Compound	Space group	System	Method	Result	measured
Pr3SbTe3	R3c, no. 161	-	GGA-PBE	average volume per atom 32 A^3/atom	-
Te2Cl (ditellurium chloride)	Pnma, no. 62	-	HSEsol	average volume per atom 31 A^3/atom	-
lead thorium oxide (PbThO3)	P4/nmm, no. 129	-	r2SCANh	calculated bandgap 3.3 eV	-
YBr3 (yttrium bromide)	R-3, no. 148	-	r2SCAN+rVV10	calculated bandgap 4.2 eV	-
cesium palladium antimonide (Cs2PdSb2)	Cmcm, no. 63	-	HSEsol	formation energy per atom -0.6 eV atom⁻¹	-
lanthanum samarium niobium oxide (LaSm2Nb3O12)	I4_1/amd, no. 141	temperature: 1200	PET-OMat corrected by r2SCAN, by classical dynamics at 300 K	α_L(300 K) from MD with a DFT-corrected MLIP 4.3 ppm/°C	-
thallium indium chromium oxide (TlInCr2O8)	C2/m, no. 12	-	r²SCAN	average volume per atom 16 A^3/atom	-
zinc beryllium nitride (ZnBe2N2)	P4_2/nmc, no. 137	-	HSE	calculated minimum direct band gap 4.24 eV; volumetric mass density 4.41 g/cm³; energy above the convex hull of competing phases 20 meV per atom	-
cubic perovskite barium zirconate	-	-	DD-r2SCANH with spin-orbit coupling	calculated bandgap 5.6 eV	band gap 4.93 eV (powder, diffuse reflectance)
BaYCuCoO5	P4/mmm	-	r2SCAN+rVV10	formation energy per atom -2.3 eV atom⁻¹	-
lithium gold chloride (Li2AuCl3)	P2/c, no. 13	-	r2SCANh	average volume per atom 19 A^3/atom	-
TlIr5Se8	C2/m	-	r2SCAN+rVV10	volumetric mass density 10.02 g/cm³; energy above the convex hull of competing phases 125 meV per atom; cohesion energy 4.70 eV atom⁻¹	-
thallium chromium sulfide (Tl3CrS4)	I-43m, no. 217	-	r²SCAN	average volume per atom 27 A^3/atom	-
CuFe2VS4	Fmm2	-	r2SCAN+rVV10	maximum spin polarization of the current over all directions 0.0 %; maximum altermagnetic spin splitting 0.00 eV; mean altermagnetic spin-splitting energy ⟨ΔE⟩ 0.000 eV; E(lowest non-altermagnetic order) − E(lowest altermagnetic order) -7.9 meV per magnetic atom	-
sodium magnesium tin sulfide (Na2MgSnS4)	I-42m, no. 121	-	r²SCAN	average volume per atom 26 A^3/atom	-
MgVO2(OH)2	P2_1/c, no. 14	-	r2SCAN+D3	magnetic moment 0.1 μB per atom	-